1. AsCu3S4 in P-43m, no. 215: PET-MAD-S 1.6 (machine-learned potential) volume 18.2 A^3/atom [lab value: AsCu3S4 (Pmn21): volume 18.27 Å³/atom (diffraction)]
2. RuCu2Al6 in P-3m1: DFT-PBEsol lowest Γ-point phonon frequency excluding acoustic modes (imaginary reported as negative) 90.22 cm-1